{"formula": "cesium scandium indium telluride (Cs2ScInTe4)", "sg": "Fddd, no. 70", "xc": "r²SCAN+rVV10", "volume [Å³ per atom]": 43.3}
{"formula": "barium platinum silicide (Ba2PtSi3)", "sg": "Fmmm, no. 69", "xc": "DFT-r2SCAN", "unscreened plasma energy of free electrons [eV]": 2.80, "least unscreened plasma energy over polarisations [eV]": 1.39, "lowest plasmon [eV]": 11.50, "sunlight absorbed by an opaque piece [%]": 56, "daylight through a 10 nm film [%]": 54, "width of hyperbolic range [eV]": 0.00}
{"formula": "lithium lead manganese chloride (LiPbMnCl6)", "sg": "P-31c, no. 163", "xc": "r²SCAN+U", "nearest neighbours (Mn–Cl) [Å]": 2.43, "nearest neighbours (Li–Cl) [Å]": 2.54, "nearest neighbours (Pb–Cl) [Å]": 2.86}
{"formula": "bismuth zinc manganese oxide (Bi2ZnMnO6)", "sg": "P4mm, no. 99", "xc": "DFT-HSE06", "computed least direct gap [eV]": 2.01, "computed band gap with spin-orbit coupling [eV]": 1.80}
{"formula": "cesium vanadium fluoride (Cs2VF6)", "sg": "Immm, no. 71", "xc": "r²SCAN+U", "computed least direct gap [eV]": 1.46}
{"formula": "C8H12N2O2", "sg": "P21/c, no. 14", "xc": "r²SCAN+rVV10", "formation energy [eV per atom]": -0.14}
{"formula": "Ca2PdGa7 intermetallic", "sg": "P-4m2, no. 115", "xc": "DFT-r2SCAN", "interband ε2 (3 eV)": 17, "interband ε2 (5 eV)": 7.0}
{"formula": "Sr3Pd16O32", "sg": "P-1", "xc": "DFT-r2SCAN", "states at the Fermi level per eV per atom of its element (Sr 4d)": 0.051, "states at the Fermi level per eV per atom of its element (Pd 4d)": 0.42, "states at the Fermi level per eV per atom of its element (O 2p)": 0.19}
{"formula": "CaFe2As2", "sg": "I4/mmm", "xc": "DFT-r2SCAN", "plasma frequency [eV]": 1.33, "rms Fermi velocity [×10⁵ m/s]": 3.40, "resistivity times mean free path [×10⁻¹⁶ Ω m²]": 98.2, "lowest plasma frequency [eV]": 1.30, "highest plasma frequency [eV]": 1.38, "resistivity times mean free path along best axis [×10⁻¹⁶ Ω m²]": 94.4, "measured": "plasma energy 1.86 eV (single crystal, in the basal plane, 300 K, ab-plane reflectance)"}
{"formula": "Nb6RhSn", "sg": "Pm-3", "xc": "DFT-r2SCAN", "elastic constant (C11) [GPa]": 314, "elastic constant (C12) [GPa]": 124, "elastic constant (C44) [GPa]": 61.1}
{"formula": "AmZn5", "sg": "P6/mmm", "xc": "DFT-r2SCAN", "states at the Fermi level per eV per atom of its element (Am 6d)": 0.64, "states at the Fermi level per eV per atom of its element (Am 5f)": 0.71, "states at the Fermi level per eV per atom of its element (Zn 3d)": 0.007}
{"formula": "GaPO4", "sg": "R-3, no. 148", "xc": "DFT-HSE06", "computed band gap [eV]": 6.77, "measured": "GaPO4 (P3121): band gap 7.1 eV"}
{"formula": "Ag2B2SeS3", "sg": "C2", "xc": "DFT-r2SCAN", "field gradient Vzz (Se) [×10²¹ V/m²]": -25.6, "field gradient's asymmetry (Se)": 0.92}
{"formula": "Ti6CO2N3", "sg": "C2/m", "xc": "DFT-r2SCAN", "bulk modulus [GPa]": 260}
{"formula": "LaYCo4 intermetallic", "sg": "Pmmm, no. 47", "xc": "DFT-r2SCAN", "remark": "metallic, and in good metals electrons carry most of the heat", "bulk over shear modulus": 2.29, "longitudinal sound speed [km/s]": 4.69, "transverse sound speed [km/s]": 2.46, "mean sound speed [km/s]": 2.75, "Debye temperature [K]": 309, "minimum lattice thermal conductivity [W/(m K)]": 0.76}
{"formula": "CsRb2LiBr4", "sg": "Cmcm", "xc": "DFT-HSE06", "computed band gap [eV]": 5.40}